DFT results

[BEEF-vdW] anticotunnite Mg2Si: volume = 19.7 Å³/atom [observed: Mg2Si (Fm-3m): volume = 21.22 Å³/atom (diffraction)]